ordered Ge0.8Si0.2 (Imma), (010)-plane biaxial strain: -1% by SevenNet-l3i5 (machine-learned potential) -> volume 22.7 A^3/atom
ordered Sn0.5Si0.5O2 (Pmn21), (100)-plane biaxial strain: +1.5% by DFT-LDA -> strain energy per atom 5.509 meV/atom, mean biaxial stress (tension positive) 5.799 GPa
KPb2PCl2 (P-6m2) by DFT (r2SCAN) -> lowest Γ-point phonon frequency excluding acoustic modes (imaginary reported as negative) 41.09 cm⁻¹
La5 N4 Sb1 (C2/m), -1.5% (010) biaxial strain, out-of-plane dimension fixed by DFT (PBEsol) -> density of electronic states g(E) within roughly 0.2 eV on either side of the Fermi level 0.183 states/eV per atom, strain energy per atom 4.942 meV/atom, mean biaxial stress (tension positive) -2.318 GPa
Li2 Ni2 O6 Sb1 (C2221) by DFT (r2SCAN) -> magnetization M 0.27 μ_B/atom
ordered KTa0.5Nb0.5O3 (P4/mmm) by DFT (PBEsol) (remark: doubtful) -> electron effective mass 0.39 m₀
rhombohedral potassium metaniobate by hybrid DFT (HSE06) -> calculated bandgap 3.73 eV
Al1 Ni1 Zr1 (P-62m), (11-20)-plane biaxial strain: -1% by DFT (PBE) -> a-axis length 6.846 Å, lattice parameter c 3.494 Å, density 6.157 g/cm³, mean nearest-neighbor separation 2.570 Å, shortest bond length from Al to its first coordination sphere 2.440 Å, maximum distance from Al to its first-shell neighbors 3.024 Å; vs lab value: unstrained Al1 Ni1 Zr1 (P-62m): a = 6.915 Å (X-ray diffraction)
Se4 Sn1 Ti1, 2D slab, in-plane εxx = εyy = -1.6% by PET-MAD-S 1.6 (machine-learned potential) -> strain energy per atom 4.910 meV/atom, avg. in-plane σ2D (tension > 0) -1.261 N/m
Hg2 I1 N1 (R3m), at p = 2 GPa by DFT (PBE) -> volume 25.8 A^3/atom
Ga1 In2 P3 (I-4m2) by hybrid DFT (HSE06) -> calculated minimum direct band gap 1.484 eV
Ag1 W4 (Fmmm), (001)-plane biaxial strain: +1.2% by DFT (PBE) -> density of electronic states g(E) within roughly 0.2 eV on either side of the Fermi level 0.562 states/eV per atom, strain energy per atom 6.861 meV/atom, mean biaxial stress (tension positive) 5.441 GPa
Mn1 Nb1 (R-3m), +4.5% shear deformation between [1-100] and [0001] by DFT (PBE) -> mean nearest-neighbor separation 2.560 Å, shortest bond length from Mn to its first coordination sphere 2.560 Å, maximum distance from Mn to its first-shell neighbors 2.646 Å
indium mononitride, (0001)-plane biaxial strain: +2.4% by DFT (PBE) -> lowest Γ-point phonon frequency excluding acoustic modes (imaginary reported as negative) 87.62 cm⁻¹
Fe2 Ni2 Ru1 (I4mm) by PET-OMat-S (machine-learned potential) (remark: without LO-TO splitting) -> highest phonon wavenumber at q = 0 (without LO–TO splitting) 270 cm⁻¹
Au1 Cl6 Li1 Ta1 (R3) by rev-vdW-DF2 -> density of electronic states g(E) within roughly 0.2 eV on either side of the Fermi level 0.627 states/eV per atom
Cd1 Mg2 O6 Zn3 (Cm), +1% (001) biaxial strain, out-of-plane dimension fixed by DFT (PBEsol) -> calculated minimum direct band gap 0.855 eV
cubic double perovskite Ba2CaMoO6 by revTPSS -> calculated bandgap 2.14 eV
Fe5 Mn1 (P-3m1), (0001)-plane biaxial strain: -1.5% by DFT (PBEsol) -> lattice strain perpendicular to the (0001) planes 1.061 %
ordered Zr0.5Ti0.5N (P4/mmm), (001)-plane biaxial strain: -1.6% by PET-OMAD-S (machine-learned potential) -> lowest Γ-point phonon frequency excluding acoustic modes (imaginary reported as negative) 220.9 cm⁻¹
rock-salt RbCl (Fm-3m), -1.5% biaxial strain in the (001) plane by DFT (PBE) -> volume 36.6 A^3/atom; vs lab value: unstrained RbCl (Fm-3m): volume 35.60 Å³/atom (diffraction)
rock-salt sodium iodide, (111)-plane biaxial strain: +1% by PBE0 -> calculated bandgap 5.36 eV; vs lab value: unstrained NaI (Fm-3m): band gap 5.9 eV (300 K, Tl-activated scintillator)
MgGeN2 (P3m1), +1.5% uniaxial strain along [0001] by DFT-LDA -> strain energy per atom 2.253 meV/atom, stress along the uniaxial loading direction (positive for tension) 4.108 GPa
Ge1 Mo1 Si1 Zr1 (P4/mmm) by PET-OMAD-S (machine-learned potential) -> bulk modulus 153 GPa
Al1 Co2 Cu1 (P4/mmm) by revTPSS (remark: doubtful: it includes the strain energy of another functional's geometry) -> formation enthalpy -0.09 eV per atom
As1 Cu3 S4 (Pmn21) by PBEsol0 -> calculated bandgap 1.71 eV; vs lab value: band gap 1.24 eV
C8 Si5 Ti3 (P-4), cell parameters taken from Zr3Si5C8 by DFT (r2SCAN) (remark: doubtful) -> harmonic mean of the directional hole effective masses 2.100 m₀
LiLaMo2O8 (I-4), at 8 GPa by LAK (remark: doubtful) -> electron effective mass 4.82 m₀
ordered Hf0.75Ti0.25N (R-3m) by DFT (PBEsol) -> density 12.23 g/cm³, mean nearest-neighbor separation 2.206 Å, a-axis length 3.136 Å, lattice parameter c 30.58 Å, average nearest-neighbor distance at the 6-coordinate Hf site 2.229 Å
indium(II) sulfide, 2D slab, in-plane uniaxial ε = +1.6%, ⊥ shortest lattice translation by DFT-LDA -> E_vac − E_CBM 4.73 eV
Ge1 Li1 Si1 (R3m) by PET-OMAD-S (machine-learned potential) -> bulk modulus 34 GPa
Al1 Co2 Si2 (P-3m1), +2.25% shear deformation between [11-20] and [0001] by DFT (PBE) -> density of electronic states g(E) within roughly 0.2 eV on either side of the Fermi level 0.304 states/eV per atom, strain energy per atom 1.412 meV/atom, shearing stress 1.681 GPa